Computed values

MS2 gives Si$_{3}$Ge$_{2}$C$_{3}$ (Fmm2) (remark: doubtful: it includes the strain energy of another functional's geometry) a formation energy per atom of 0.31 eV/atom.
DFT (PBEsol) predicts that ZrBeSi (P6$_{3}$/mmc) has a formation energy per atom of -0.80 eV/atom.
DFT (PBE) predicts that Ti3Co2NiGe3 (Amm2) has a formation energy per atom of -0.61 eV/atom.
r2SCAN+D3(BJ) predicts that an atomically thin sheet of portlandite (CaH$_{2}$O$_{2}$) (1-layer slab) (remark: doubtful: it includes the strain energy of another functional's geometry) has a formation energy per atom of -1.97 eV/atom.
DFT (PBEsol) predicts that Sr$_{3}$CaHf$_{2}$Sn$_{2}$O$_{12}$ (P$\bar{4}$) has a formation energy per atom of -2.93 eV/atom.
MACE-MPA-0+D3(BJ) (machine-learned potential) predicts that BiCuSeO (P4/nmm) has a formation energy per atom of -0.79 eV/atom.
PBE+D3 gives normal spinel magnesium gallium oxide (remark: doubtful: it includes the strain energy of another functional's geometry) a formation energy per atom of -2.22 eV/atom.
DFT (r2SCAN) gives SiO2 (P6422) (remark: doubtful: it includes the strain energy of another functional's geometry) a formation energy per atom of -3.04 eV/atom. When SiO2 (P3221) is measured, the formation enthalpy is -910.6 kJ/mol, or -3.146 eV/atom (298.15 K, CODATA key value).
DFT (LDA) predicts that an atomically thin sheet of VPBr (P6$_{3}$mc) (1-layer slab) (remark: doubtful: it includes the strain energy of another functional's geometry) has a formation energy per atom of -0.49 eV/atom.
SevenNet-l3i5 (machine-learned potential) gives zirconium titanate (C2/m) a formation energy per atom of -3.18 eV/atom. In experiments on ZrTiO4 (Pbcn), the formation enthalpy is -2024.1 kJ/mol (298 K).
DFT (LDA) gives Li$_{2}$SiGeTa$_{2}$O$_{10}$ (C2) (remark: doubtful: it includes the strain energy of another functional's geometry) a formation energy per atom of -2.81 eV/atom.
DFT (LDA) predicts that Sn$_{3}$Si$_{5}$GeC$_{9}$ (P31m) has a formation energy per atom of 0.31 eV/atom.